compound & symmetry & case & expt. & functional & remark & result \\
\hline
monoclinic Zn3Mg3GeSe8 & C2/m & - & - & DFT-PBEsol & without LO-TO splitting & highest zone-center phonon 296 cm-1 \\
moganite (silica) & - & (010)-plane biaxial strain: +1.5% & unstrained SiO2 (P42/mnm): optical gap = 8.75 eV (single crystal, 290 K, optical absorption threshold) & DFT-HSE06 & - & computed smallest direct gap 7.851 eV \\
monoclinic Cr5Ti & C2/m & - & - & PET-OMat-S (machine-learned potential) & - & formation energy 0.01 eV/atom \\
monoclinic TeSe2 & C2 & - & - & rVV10 & doubtful: it relaxed to a cell whose proportions differ from the given one's by over 8% & volume 29.3 Å³/atom \\